Calculated properties

Calculations on Si: the Si(001) surface with 1 B and 2 Si added, structure a91b6a with r²SCAN yield an energy change from the start of -0.26 eV. Calculations on ilmenite AgSbO3 with r²SCAN yield a volume of 14 Å^3/atom. Experiment gives AgSbO3 (Fd-3m) a volume of 13.44 Å³/atom (298 K, diffraction). Calculations on tetragonal ScRu4B4 (I41/acd) (compare: mixture) with DFT-LDA yield a volume V calculated within the local density approximation (LDA) of 10.80 Å^3/atom and an E_f (LDA) of -0.474 eV per atom. With r²SCAN, we obtain for defect pyrochlore PbSnO3 a volume of 15 Å^3/atom. Measurements on it find a volume of 15.39 Å³/atom (diffraction). Calculations on rhombohedral PbZn4Sn3O12 (R3c) with r²SCAN+rVV10 yield a volume of 11 Å^3/atom. Calculations on GaAs: the GaAs(110) surface with 1 O, 1 S and 2 H added, structure 5390f5 with our DFT code (PBEsol) yield an energy change from the start of -0.28 eV. Calculations on monoclinic FeGaO2Cl2 (P21) with r²SCAN+U yield a calculated direct gap Eg^dir of 2.77 eV. Calculations on triclinic Li4MoO5 (P-1) with DD-r²SCANH with spin-orbit coupling yield a bandgap difference (lowest direct − fundamental, DD-r2SCANH) of 0.06 eV. Calculations on triclinic Rh4As2P3Te3 (P1) with r²SCAN yield an enthalpy of formation of -0.6 eV per atom. With HSE, we obtain for monoclinic CuTe2Br (P21/c) a calculated direct gap Eg^dir of 1.58 eV. Experiment gives it an optical gap of 1.2 eV (single crystal, 298 K, spectral reflectance). Calculations on orthorhombic TlPbPO4 (Pnma) with HSE yield a calculated direct gap Eg^dir of 4.62 eV. With r²SCAN+rVV10, we obtain for tetragonal Cs2YbI2Br2 (103) (I4/mmm) (remark: perhaps lowered by a distortion) a surface energy σ of 0.2 J/m^2. With r²SCAN, we obtain for LiDySe2 (R-3m) a K0 of 45 GPa. Calculations on HfO2: polar orthorhombic HfO2 with 1 O, 1 Si, 1 Y and 1 H added, and 2 Hf removed, in charge state −2, structure 9f641b with our DFT code (PBEsol) yield an energy change from the start of -0.92 eV. With VASP (PBEsol), we obtain for Ge, doped with 10^20 cm⁻³ Ga, grown at 850 °C a log₁₀ of the valence-band hole concentration in cm⁻³ of 20.00, an acceptor transition level relative to the VBM of 0.00790 eV and a chemical-potential supersaturation of -0.693 eV. With our DFT code (r²SCAN), we obtain for ZnSe doped to 10^20.7 cm⁻³ with nitrogen and grown at 600 °C in 10^0 bar of hydrogen with the anion chemical potential a fraction 0 of the way from the anion-poor to the anion-rich limit a log₁₀ of the valence-band hole concentration in cm⁻³ of 17.82, a log₁₀ solid solubility (cm⁻³) of 19.48 and a chemical-potential supersaturation of 0.213 eV. With r²SCAN, we obtain for hexagonal ScAl3C3 (P63/mmc) a calculated band gap of 0.3 eV. With r²SCAN, we obtain for WReB4 (P-6m2) a volume of 9 Å^3/atom. Calculations on orthorhombic CaPoO3 (Pnma) with r²SCAN yield a volume of 15 Å^3/atom. Calculations on hexagonal BaPd5 (0001) (P6/mmm) with GGA-PBE yield a surface energy σ of 1.2 J/m^2. Calculations on tetragonal Cs2Pt5GaP2 (I4/mmm) (spin-paired calculation) with r²SCAN+rVV10 yield an enthalpy of formation of -0.6 eV per atom. With our DFT code (PBE-D4), we obtain for 2-CH3-substituted Be-based ZIF with Cl at ring positions 4 and 5 a refractive index n of 1.527, a relative static permittivity εr(0) of 2.61 and a maximum cavity diameter of 8.24 Å. With r²SCAN, we obtain for trigonal CsAlSiO4 (P31c) a net magnetic moment μ of 0.0 μB per atom. With r²SCAN+rVV10, we obtain for the (100) surface of rock-salt BaTe (Fm-3m) an ionization energy calculated with the slab's functional of 4.59 eV and an E_vac − E_CBM with the slab's XC functional of 2.68 eV. When BaTe (cubic, Fm-3m) is measured, the ionisation energy is 4.8 eV (298 K, photoelectric threshold) and the electron affinity is 1.43 eV (298 K).